Calculated properties

WC predicts that AuLi2Zn [F-43m] has an energy of formation of -0.43 eV/atom.

PBEsol+D3 gives tetragonal Cu3BiS4 [I-42m] (remark: doubtful: it includes the strain energy of another functional's geometry) an energy of formation of -0.30 eV/atom.

HSE12 predicts that Nb3WO6 [R3] has a density of states within about 0.4 eV of the Fermi level of 0.412 states/eV per atom.

r2SCAN gives TaNiCu [P-6m2] a volume of 13.1 Å³/atom.

In experiments on FeGe (P6/mmm), the ordered moment is 1.7 μB (for Fe, roughly). HSEsol predicts that hexagonal FeGe [P6/mmm] has a density of states within about 0.2 eV of the Fermi level of 0.316 states/eV per atom, a spin polarisation near the Fermi level of -10.17 % and a largest spin moment on one atom of 2.812 μB.

SG4 gives trigonal Ge3Si2C [P3m1] a volume of 17.9 Å³/atom.

r2SCAN predicts that RbYSeTe [R3m] has a density of 4.652 g/cm³, a mean distance to the nearest neighbour of 3.102 Å, a lattice constant a of 4.364 Å, a lattice constant c of 24.73 Å and a mean distance from the Rb site to its 6 nearest neighbours of 3.543 Å.

r2SCAN predicts that tetragonal Fr2BaCl4 [I4/mmm] (remark: without LO-TO splitting) has a top optical phonon of 228 cm-1.

PET-OMat-S (machine-learned potential) gives tetragonal BaZnAl3 [I4mm] a bulk modulus of 47 GPa.

RS-DDH predicts that Cs2AuBr [R3m] (on the lattice of Cs2AuI) has a theoretical band gap of 4.46 eV.

TASK gives orthorhombic TiGe [Imm2] (lattice fixed to that of SnGe) a density of states within about 0.2 eV of the Fermi level of 0.540 states/eV per atom, a spin polarisation near the Fermi level of 60.18 % and a largest spin moment on one atom of 1.458 μB.

HSE06 gives monoclinic BaAg2SiS2Te2 [C2] (+2.4% (001) biaxial strain) a theoretical smallest direct gap of 1.772 eV, an energy relative to the unstrained cell of 3.890 meV/atom and a mean in-plane stress, positive in tension of 0.901 GPa.

Experiment gives Ti3C2Al (P63/mmc) a resistivity of 35.3 μΩ cm (312 MAX phase, 300 K). r2SCAN gives Ti3C2Al [P63/mmc] a phonon-limited resistivity at 300 K of 16.9 μΩ cm.

Measurements on Cd3N2 (Ia-3) find a formation enthalpy of 162 kJ/mol (298 K). r2SCAN+D3(BJ) predicts that hexagonal Cd3N2 [P63/mmc] has an energy of formation of 0.44 eV/atom.

evGW0@r2SCAN predicts that triclinic HfZrS2Se2 [P1] has a theoretical band gap of 1.55 eV.

MACE-MPA-0 (machine-learned potential) predicts that rhombohedral BaBi2Al2O7 [R32] (remark: without LO-TO splitting) has a top optical phonon of 870 cm-1.

PET-OMAD-S (machine-learned potential) predicts that tetragonal W2MoAl [P42/mmc] has a bulk modulus of 242 GPa.

HSE06 predicts that trigonal Al6N2P3As [P3m1] has an energy of formation of -0.63 eV/atom.

PBEsol+SOC predicts that tetragonal ZrCo2As2 [I4/mmm] has a density of states within about 0.2 eV of the Fermi level of 0.511 states/eV per atom, a largest spin moment on one atom of 0.574 μB and a largest orbital moment on one atom, in size of 0.031 μB.

rVV10 gives triclinic Sb2AsP9 [P1] a volume of 22.4 Å³/atom.

PET-OMat-S (machine-learned potential) gives BaSrZnSb2 [Cmc21] an energy of formation of -0.85 eV/atom.

PBEsol predicts that Mg2CdHgZn2Te6 [P2] (+1.2% biaxial strain in the (001) plane) (remark: without LO-TO splitting) has a top optical phonon of 257 cm-1.

MS2 gives cubic Pt3Al [Pm-3m] (biaxially strained by -3.6% in the (001) plane, cell otherwise fixed) a theoretical band gap of 0.00 eV.

optB88-vdW predicts that tetragonal Hg5Cu [P4/mmm] has a volume of 23.5 Å³/atom.

LDA predicts that tetragonal VRu2Zn [P4/mmm] has a volume of 12.8 Å³/atom.

r2SCAN gives hexagonal Cu3Sn [P63/mmc] (+2% (0001) biaxial strain) a lowest optical phonon at the zone centre (negative if imaginary) of 77.79 cm⁻¹.

PBEsol predicts that ThCr2Si2-type SrCo2Si2 has a density of states within about 0.2 eV of the Fermi level of 0.445 states/eV per atom, a Drude plasma energy (mean over directions) of 3.716 eV, a Drude plasma energy (in the basal plane) of 3.344 eV, a Drude plasma energy (along c) of 4.367 eV, a resistivity times mean free path, ρλ (mean over directions) of 17.79 10⁻¹⁶ Ω m² and a resistivity times mean free path, ρλ (in the basal plane) of 19.38 10⁻¹⁶ Ω m².

r2SCAN gives Hf3ZrO8 [P-4m2] (-2.25% biaxial strain in the (100) plane) a volume of 10.8 Å³/atom.

PBEsol predicts that rhombohedral RbO3Cl [R3m] (lattice fixed to that of CsO3Cl) has a theoretical smallest direct gap of 5.356 eV.

PET-OMat-S+D3(BJ) (machine-learned potential) gives tetragonal Ag2GaAlO4 [I-4] (remark: doubtful: the cell is unstable against strain in DFT) an elastic constant C44 of 28.67 GPa, a Poisson's ratio (Hill average) of 0.392, a longitudinal speed of sound in a polycrystal of 4.954 km/s, a transverse speed of sound in a polycrystal of 2.092 km/s and an elastic Debye temperature of 297.8 K.

Experiment gives PdSe2 (Pbca) a volume of 21.20 Å³/atom (diffraction). BEEF-vdW predicts that 1T-PdSe2 has a volume of 21.3 Å³/atom.

SevenNet-0 (machine-learned potential) predicts that orthorhombic TiV2Sn [Ama2] (remark: doubtful: the cell is unstable against strain in DFT) has a bulk modulus of 139 GPa.